Calculated properties

We ran r2SCAN on HfPdCoSi2 (I-4m2, #119) and found that its average volume per atom is 14.3 A^3/atom.

When Cs2Bi2O5 (P1, #1) (uniaxially strained by -2.25% along [100], zero transverse strain) is calculated with HSE06, the calculated band gap is 2.86 eV.

We ran r2SCAN on SnGeSi4 (P3m1) (-1.6% uniaxial strain along [0001]) and found that its unit-cell parameter a is 4.012 angstrom, its lattice constant c is 19.41 angstrom, its ρ is 3.727 g/cc, its mean distance to the closest neighbouring atom is 2.396 angstrom, its smallest first-neighbour distance of silicon is 2.325 angstrom and its longest Si–neighbour distance in the first coordination sphere is 2.572 angstrom.

When MoP (P-6m2) is measured, the bulk modulus is 213 GPa (WC-type hexagonal, powder, 300 K, high-pressure synchrotron XRD). When MoP (P-6m2) is calculated with PET-OMAD-S (machine-learned potential), the compression modulus is 218 GPa.

When WPt (Pmma, #51) (in the VPt lattice) is calculated with TM (remark: doubtful: the average over energy may be far from the value at the Fermi level itself, and can even change the other way), the DOS near EF (about ±0.2 eV) is 0.588 states/eV per atom.

We ran evGW0@r2SCAN on B4N3P (Cm, #8) and found that its calculated direct band gap is 2.216 eV.

We ran r2SCAN on Cu3InC (Pm-3m, #221) and found that its ρ is 8.205 g/cc, its mean distance to the closest neighbouring atom is 2.168 angstrom, its unit-cell parameter a is 4.005 angstrom and its average distance from the Cu site to its 2 nearest neighbors is 2.003 angstrom.

We ran optB86b-vdW on Ge3C (C2/m, #12) and found that its DOS near EF (about ±0.2 eV) is 0.060 states/eV per atom.

When Ta5V (Cmmm) is calculated with PBEsol, the DOS near EF (about ±0.2 eV) is 1.436 states/eV per atom, the shear modulus (VRH average) is 63.91 GPa, the modulus of elasticity (Hill average) is 173.7 GPa, the Drude ħω_p (rms average over x, y and z) is 7.468 eV, the ρ × λ (directional average) is 4.770 10⁻¹⁶ Ω m² and the Poisson's ratio (Hill) is 0.359.

We ran r2SCAN on Hf2Si (I4/mcm, #140) (-1.2% (001) biaxial strain) (remark: without LO-TO splitting) and found that its highest-frequency Γ mode without LO–TO splitting is 361 cm⁻¹.

When Pd2AuCu2 (C2/m, #12) is calculated with HSE06, the calculated band gap is 0.00 eV.

We ran HSE06 on TaNb2V2 (Cmcm) (remark: doubtful: it relaxed to a cell whose proportions differ from the given one's by over 8%) and found that its E_f is 0.04 eV atom⁻¹.